DFT results

1. B-phase vanadium dioxide: DFT (r2SCAN) bulk modulus 172 GPa [measured: VO2 (C2/m): bulk modulus = 129.1 GPa (nanostructure, X-ray diffraction in a diamond anvil cell)]
2. Ta<sub>6</sub>NbBi (Pmm2, #25): DFT (r2SCAN) bulk modulus 189 GPa